| formula | space group | system | functional | calculated minimum direct energy gap [eV] | experimental value |
|---|---|---|---|---|---|
| hexagonal Rb3Sb | P63/mmc | - | revPBE+D3 | 0.343 | Rb3Sb (β, Fm-3m): band gap 1.0 eV |
| WMo2Si6 | C222 | -1.5% biaxial strain in the (010) plane | HSEsol | 1.086 | - |
| Pb3Zr2SnO9 | Pm, monoclinic | - | hybrid DFT (HSE06) | 4.147 | - |
| wurtzite boron monoarsenide | P63mc, hexagonal | - | DFT (r2SCAN) | 2.447 | BAs (zinc blende, F-43m): smallest direct gap 4.12 eV (300 K, spectroscopic ellipsometry) |
| In2B2N3P | Pmm2 | at 2 GPa | HSE06@PBE | 1.353 | - |
| LiBiZr2O6 | P4/mmm, tetragonal | constrained to the LiBiGe2O6 lattice | DFT-PBE | 2.642 | - |
| Ga5AlAs6 | P3m1, trigonal | ε_[1-100] = +0.8%, uniaxial | DFT-PBE | 0.264 | - |
| AlInO3 | P63/mmc, hexagonal | - | hybrid DFT (HSE06) | 4.089 | - |
| ZnInAlS4 | I-4, tetragonal | - | DFT (LDA) | 2.158 | - |
| Y2GaInN4 | Cm | - | DFT (LDA) | 0.855 | - |
| BaZn2PAs | P4mm, tetragonal | - | hybrid DFT (HSE06) | 0.714 | - |
| SnPb4SSe4 | I4mm, tetragonal | - | PBE0 | 0.960 | - |
| MgZnO2 | R-3m | -1.5% uniaxial strain along [11-20] | PBE0 | 4.826 | MgZnO2 (alloy, P63mc): band gap 4.5 eV (film) |
| barium indium niobate | P4/mmm, tetragonal | - | HSE03 | 2.535 | - |
| ordered InSe0.5S0.5 | R3m, rhombohedral | 4 GPa | HSE06@PBE | 1.208 | - |
| ordered Sn0.125Si0.375Ge0.5 | I-42m, tetragonal | strained +3.6% in shear between [001] and [110] | DFT-PBEsol | 0.451 | - |